Computed values

crystal	symmetry	case	experiment	method	remark	result
21R-SiC	R3m	-	band gap 2.86 eV (21R, exciton energy gap, at 4.2 or 6 K)	DFT-PBEsol	-	calculated Eg 1.74 eV
CaMnCr4Se8	F-43m	-	-	HLE16	-	net magnetization 1.21 μB per atom
CuAu-type CuGaS2	-	-	CuGaS2 (chalcopyrite, I-42d): highest zone-centre phonon 372 cm⁻¹ (Raman spectroscopy)	DFT-PBEsol	without LO-TO splitting	highest Γ-point phonon frequency 337 1/cm
RbAgH2I4	I222	-	-	DFT-r2SCAN	-	min. optical phonon freq. at Γ (imag. as negative) 20.41 1/cm; mean high-frequency relative permittivity 3.718; polarization-averaged long-wavelength refractive index 1.928
Hf2TaW2N5	P3m1	in the Ti2TaW2N5 lattice	-	DFT-PBEsol	-	calculated Eg 0.00 eV
PtB	I41/amd	on the lattice of NiB	-	DFT-HSE06	-	D(E) averaged from about 0.2 eV below to about 0.2 eV above EF 0.192 states/eV per atom
Na2LaTlI6	R3	pressure: 3 GPa	-	DFT-HSE06	-	calculated Eg 3.56 eV
PdCoO2 delafossite	-	ε = +1.5% along [1-100], all other strain components zero	-	DFT (LDA)	-	D(E) averaged from about 0.2 eV below to about 0.2 eV above EF 0.177 states/eV per atom; mean carrier speed at the Fermi energy 4.904 10⁵ m/s